r²SCAN+rVV10 run on Si₂H₆S (Pnn2) finished: mean atomic volume = 13.4 Å³/atom; vs observed: Si2H6S (Pbcn): volume = 14.48 Å³/atom (diffraction)
r²SCAN+rVV10 run on silver indium ditelluride (Pmc2₁) finished: mean atomic volume = 33.4 Å³/atom; vs observed: AgInTe2 (I-42d): volume = 33.02 Å³/atom (diffraction)
r²SCAN+U run on NiMn(HF2)2F2 (P21/c) finished: calculated density = 3.32 g cm⁻³, formation energy with respect to competing phases = 60 meV per atom
r²SCAN+rVV10 run on NiMnO₂ (R3̄m) finished: formation energy from the elements = -1.56 eV per atom
DFT (r2SCAN) run on BaFeO₂F (Pma2) finished: calculated smallest direct gap = 1.46 eV
r²SCAN+rVV10 run on Pb₂PtI₆ (P2₁/c) finished: calculated smallest direct gap = 1.43 eV
r²SCAN+rVV10 run on Rb₃VSe₄ (Pnma) finished: decomposition energy for Se(s) loss = 1.49 eV per Se atom, first-step mass loss due to Se release = 9.5 %
optB86b-vdW run on lanthanum tritelluride (Cmcm) finished: calculated density = 6.76 g cm⁻³, formation energy with respect to competing phases = -7 meV per atom, total DOS at the Fermi energy = 0.25 per eV per atom; vs observed: density = 6.88 g/cm³ (orthorhombic (pseudotetragonal))
DFT (r2SCAN) run on GdBe₂GeSi (I4mm) finished: magnetic moment per atom = 0.00 μ_B/atom
DFT (r2SCAN) run on Li₂SrSnS₄ (I4̄2m) finished: mean atomic volume = 22.4 Å³/atom; vs observed: volume = 21.94 Å³/atom (296 K, diffraction)
DFT (r2SCAN) run on Ba₃AsI₃ (Pm3̄m) finished: calculated density = 4.39 g cm⁻³, formation energy with respect to competing phases = 57 meV per atom, E_coh = 3.67 eV per atom
DFT (r2SCAN) run on Ba₂BiAcO₆ (C2/m) finished: formation energy from the elements = -2.56 eV per atom
r²SCAN+rVV10 run on hexagonal yttrium oxide sulfide finished: calculated density = 4.93 g cm⁻³, formation energy with respect to competing phases = -111 meV per atom, E_coh = 7.06 eV per atom; vs observed: density = 4.9 g/cm³ (Tb-activated phosphor)
r²SCAN+rVV10 run on GeC4F2 (P21) finished: calculated density = 2.74 g cm⁻³, formation energy with respect to competing phases = 50 meV per atom, E_coh = 6.14 eV per atom, total DOS at the Fermi energy = 0.00 per eV per atom
r²SCAN+U run on Co₂V₄O₁₃ (C2/m) finished: formation energy with respect to competing phases = 54 meV per atom
DFT (r2SCAN) run on Cu3AsS4 (I-42m) finished: mean atomic volume = 18.1 Å³/atom; vs observed: Cu3AsS4 (Pmn21): volume = 18.37 Å³/atom (diffraction)
DFT (r2SCAN) run on Ag₅O(SO₄)₂ (I4mm) finished: formation energy from the elements = -0.80 eV per atom
DFT (r2SCAN) run on Sc₃MgNi₂Si₄ (Cm) finished: formation energy from the elements = -0.74 eV per atom
DFT-PBE run on YWB₄ (Cmmm) finished: calculated density = 8.22 g cm⁻³, formation energy with respect to competing phases = 7 meV per atom, E_coh = 6.85 eV per atom, total DOS at the Fermi energy = 0.07 per eV per atom
DFT-PBE run on gadolinium orthoborate (P2₁2₁2₁) finished: formation energy from the elements = -2.98 eV per atom
DFT-PBE run on Ti₃Ta₂Al₁₂Si₃ (I4̄m2), non-spin-polarized finished: G-modulus = 93 GPa, Young modulus = 222 GPa
DFT (r2SCAN) run on LiB3O5 (P212121) finished: formation energy from the elements = -2.54 eV per atom; vs observed: Li2B6O10 (Pna21): formation enthalpy = -1113.7 kcal/mol (polycrystal, 298 K, solution calorimetry)
HSEsol run on NaAl3Te5 (P1) finished: mean atomic volume = 32.2 Å³/atom
DFT (LDA) run on Nb5Si3 (I4/mcm) finished: formation energy from the elements = -0.72 eV per atom; vs observed: formation enthalpy = -451.9 kJ/mol (tetragonal, 298 K)
DFT (r2SCAN) run on Gd₃NiSi₂ (Pnma) (remark: the magnetic order is undecided) finished: magnetic moment per atom = 3.72 μ_B/atom; vs observed: net moment = 3.6 μB/atom (by magnetisation measurements, on an annealed sample)
DFT (r2SCAN) run on EuB₃O₆ (R3) finished: largest local moment = 6.10 Bohr magnetons, μ0M = 0.84 T, energetic preference for ferromagnetism over the lowest-lying alternative ordering = 4 meV per magnetic atom
r²SCAN+U run on Mn₃O₂F₄ (P4₁2₁2) finished: formation energy from the elements = -2.54 eV per atom
DFT (r2SCAN) run on SrPdSi₃ (I4mm) finished: total DOS at the Fermi energy = 0.31 per eV per atom
DFT (r2SCAN) run on GdCo2Ni4Si4 (Amm2) finished: largest local moment = 6.99 Bohr magnetons, μ0M = 0.69 T, modulus of the electron spin polarization P(EF) = 19 %, energetic preference for ferromagnetism over the lowest-lying alternative ordering = 2 meV per magnetic atom
r²SCAN+rVV10 run on MgCdI₄ (Cm) finished: mean atomic volume = 42.8 Å³/atom
r²SCAN+rVV10 run on Sr2BN2Cl (Pnma) finished: magnetic moment per atom = 0.00 μ_B/atom
DFT (r2SCAN) run on U3TiBi3Sb2 (P63/mcm) finished: largest local moment = 2.68 Bohr magnetons, μ0M = 0.14 T, modulus of the electron spin polarization P(EF) = 7 %, energetic preference for ferromagnetism over the lowest-lying alternative ordering = -24 meV per magnetic atom